1. hcp Ti: r2SCAN density of states within about 0.2 eV of the Fermi level 0.836 states/eV per atom, mean Fermi velocity 3.339 10⁵ m/s
2. AgF in Fm-3m, lattice parameters set to NaF values: LDA (remark: doubtful) density of states within about 0.2 eV of the Fermi level 0.277 states/eV per atom
3. HfPtTe4 in P2/m: vdW-DF-cx density of states within about 0.2 eV of the Fermi level 0.371 states/eV per atom
4. TiCoSi in P-62m, uniaxial [1-100] strain of -2%: PBEsol density of states within about 0.2 eV of the Fermi level 0.706 states/eV per atom
5. Pb2HfNbO6 in P4/mmm, under 5 GPa pressure: PBE density of states within about 0.2 eV of the Fermi level 0.373 states/eV per atom
6. hcp Ag in P6_3/mmc, uniaxial [0001] strain of -1%: LDA density of states within about 0.2 eV of the Fermi level 0.283 states/eV per atom, energy relative to the unstrained cell 0.656 meV/atom, uniaxial stress, positive in tension -1.373 GPa
7. La2AlNiO6 in P4/mmm, lattice parameters set to La2TiNiO6 values: PBEsol (remark: doubtful) density of states within about 0.2 eV of the Fermi level 0.106 states/eV per atom, spin polarisation near the Fermi level 0.63 %, largest spin moment on one atom 0.175 μB
8. rocksalt BP: PBE density of states within about 0.2 eV of the Fermi level 0.374 states/eV per atom, mean Fermi velocity 10.92 10⁵ m/s
9. TaNb2WRu2 in P4mm, -0.75% biaxial strain parallel to (110): TPSS density of states within about 0.2 eV of the Fermi level 0.805 states/eV per atom
10. Na3AuCl4 in I4/mmm, on the lattice of Ag3AuCl4: PBE density of states within about 0.2 eV of the Fermi level 0.080 states/eV per atom
11. WC-type NbN in P-6m2: AM05 density of states within about 0.2 eV of the Fermi level 0.119 states/eV per atom, Drude plasma energy (mean over directions) 1.652 eV, Drude plasma energy (in the basal plane) 1.753 eV, resistivity times mean free path, ρλ (mean over directions) 57.90 10⁻¹⁶ Ω m², resistivity times mean free path, ρλ (in the basal plane) 51.92 10⁻¹⁶ Ω m², resistivity times mean free path, ρλ (along c) 75.25 10⁻¹⁶ Ω m² [measured: NbN (Fm-3m): plasma energy 7.17 eV (film, 295 K, Drude-Lorentz fit to published optical spectra), plasma energy 9.15 eV (film, Drude-Lorentz fit to a published dielectric function)]
12. TiMoN2 in P-3m1, lattice parameters set to ZrMoN2 values: r2SCAN (remark: doubtful) density of states within about 0.2 eV of the Fermi level 0.351 states/eV per atom
13. VNiP in F-43m, sheared by +2.4% between the [001] and [110] axes: LDA density of states within about 0.2 eV of the Fermi level 0.891 states/eV per atom, mean Fermi velocity 1.776 10⁵ m/s, spin polarisation near the Fermi level 57.01 %, largest spin moment on one atom 1.427 μB
14. SnGe in I2_12_12_1, -0.8% biaxial strain parallel to (001): LDA density of states within about 0.2 eV of the Fermi level 0.056 states/eV per atom
15. Cu6GaBi in P-6m2, +1% biaxial strain parallel to (0001): RPBE density of states within about 0.2 eV of the Fermi level 0.305 states/eV per atom
16. Zr3WRu2Si3 in Amm2, +1% biaxial strain parallel to (100): PBE density of states within about 0.2 eV of the Fermi level 0.373 states/eV per atom, energy relative to the unstrained cell 2.878 meV/atom, mean in-plane stress, positive in tension 2.905 GPa